4H-ZnS (11-20) (space group P6_3mc), 9.6 Å film; HSE06@PBE; calculated smallest direct gap 3.595 eV; vs measured: bulk ZnS (4H, P63mc): band gap 3.85 eV
ordered AlP0.5As0.5 (11-20) (space group R3m), 9.9 Å film; rSCAN (remark: doubtful: it includes the strain energy of another functional's geometry); surface formation energy 0.92 J/m²
ordered Sc0.75In0.25N (space group I4/mmm); r2SCAN meta-GGA; unit-cell parameter a 4.537 angstrom; c-axis lattice parameter 9.101 angstrom
intermetallic HfMg (11-20) (space group P-6m2), 4.6 Å film; DFT (PBE); surface formation energy 1.29 J/m²
Pb2Sn2TeSe3 (space group I4/mmm); DFT (PBEsol) (remark: doubtful: the cell and its end members may not have kept one structure); PbSnTe2–PbSnSe2 mixing energy (P4/mmm endmembers as reference) 28.57 meV atom⁻¹
Ba1 Cl3 Mg2 P3 Sr3 (space group Cm); DFT (PBEsol); crystallographic density Dx 3.088 g/cm^3; ⟨dNN⟩ 2.663 angstrom; unit-cell parameter a 16.08 angstrom; lattice parameter b 4.226 angstrom; c-axis lattice parameter 10.93 angstrom; lattice angle β of the conventional cell 110.2 °
intermetallic HfTaV4 (space group R-3m); r2SCAN meta-GGA (remark: doubtful); density of states N(E) averaged over approximately EF ± 0.4 eV 1.438 states/eV per atom
FePtNi4 (space group P3m1); SevenNet-0 (machine-learned potential); enthalpy of formation 0.05 eV per atom
B3 Ca3 Li1 Mg1 N6 (space group R-3m); PET-OMat-S (machine-learned potential) (remark: doubtful: the cell and its end members may not have kept one structure); LiCa4B3N6–LiMg4B3N6 mixing energy (Im-3m endmembers as reference) -0.896 meV atom⁻¹
HfMoN2 (space group P-6m2), (11-20) surface, 4.4 Å film; revPBE; work function φ 3.39 eV
ordered Sn0.125Ge0.25Si0.625 (space group Cm); GFN1-xTB (tight binding); atomic volume 23.6 Å^3/atom
ZrTiSeSO4, sheet; DFT (PBEsol) (remark: doubtful: the cell and its end members may not have kept one structure); E_mix (reference: ZrTiSeS5 and ZrTiSeO5 sheets of the same type) -117.6 meV atom⁻¹
Bi1 Sb1 Se1 Te2 (space group R3m), 2D slab, 1 layer; PBE+D3; IP 5.13 eV
Mo1 S2 Se2 W1 (space group Pm), 2D slab, 2 layers; HSE06@PBE; calculated energy band gap 1.80 eV; vs measured: Mo1 S2 Se2 W1 (alloy, P63/mmc): optical gap 1.74 eV (nanostructure, UV-Vis absorbance)
Bi2 O2 Te1 (space group I4/mmm); PBE+D4; calculated energy band gap 0.00 eV
ordered In0.5Ga0.5Se (space group R3m), 2D slab, 1 layer; r2SCAN+D4; calculated energy band gap 2.07 eV
Bi1 La2 Sb1 (space group R-3m), Vac_La×, 28-atom cell, from the pure elements; DFT-LDA (remark: doubtful: it includes the strain energy of another functional's geometry); formation energy 5.48 eV
niobium tungsten oxide NbWO4 (space group Cmmm), (010) slab, 14.1 Å film; DFT-LDA; calculated energy band gap 0.00 eV
LuScNi2Sb2 (space group R3m); DFT (PBEsol); polycrystalline shear modulus in the Voigt-Reuss-Hill approximation 69.86 GPa; VRH Young's modulus 173.1 GPa; second-order elastic constant C11 202.2 GPa; second-order elastic constant C12 62.63 GPa; second-order elastic constant C13 67.30 GPa
corundum-type Ga2O3 (0001), 9.0 Å film; HSE06@PBE; IP 8.28 eV
zinc cadmium tungsten nitride Zn5CdW2N8 (space group P1); PET-OMat-S (machine-learned potential); atomic volume 13.1 Å^3/atom
La2ScAlO6 (space group R-3); DFT (PBEsol); crystallographic density Dx 6.218 g/cm^3; ⟨dNN⟩ 2.024 angstrom; unit-cell parameter a 5.556 angstrom; c-axis lattice parameter 13.36 angstrom; mean Al–neighbor distance (6 nearest neighbors) 1.911 angstrom; mean Sc–neighbor distance (6 nearest neighbors) 2.068 angstrom
calcium bromide CaBr2, Vac_Br× in a sheet, 36-atom cell; DFT (PBE) (remark: doubtful); IP 4.05 eV
nickel tin arsenide NiSnAs2 (space group R3m); PET-OMat-S (machine-learned potential); B0 66 GPa
manganese zinc sulfide Mn2ZnS3 (space group Immm); DFT (PBEsol) (remark: not the ground state); atomic volume 15.5 Å^3/atom
CuNiSe2 (space group P3m1); DFT (PBEsol); crystallographic density Dx 6.455 g/cm^3; ⟨dNN⟩ 2.321 angstrom; unit-cell parameter a 3.759 angstrom; c-axis lattice parameter 17.67 angstrom; mean Se–neighbor distance (4 nearest neighbors) 2.365 angstrom
indium gallium aluminum antimonide InGa2AlSb4 (space group Ima2); r2SCAN+rVV10 (remark: doubtful: it includes the strain energy of another functional's geometry); enthalpy of formation -0.19 eV per atom
Al6 As2 P3 Sb1 (100) (space group C2), 6.0 Å film; LAK; IP 5.46 eV
GaB2As3 (space group Cm), neutral As-on-Ga antisite, 30-atom cell; DFT (PBE); calculated widest band gap in the vicinity of the Fermi level 0.218 eV; calculated energy gap between occupied and unoccupied states 0.218 eV
WMoO6 (space group Pm), Ta substituting for W, 1 in 4; rev-vdW-DF2; calculated widest band gap in the vicinity of the Fermi level 1.225 eV; calculated energy gap between occupied and unoccupied states 0.078 eV
zinc indium aluminum oxide ZnInAlO4 (space group Imma), Vac_Zn×, 28-atom cell, from the pure elements; PET-OMat-S (machine-learned potential); formation energy 5.60 eV
intermetallic MoRu (space group P-6m2), Nb_Mo, 1 in 18; DFT (PBEsol); energy of substitution -0.01 eV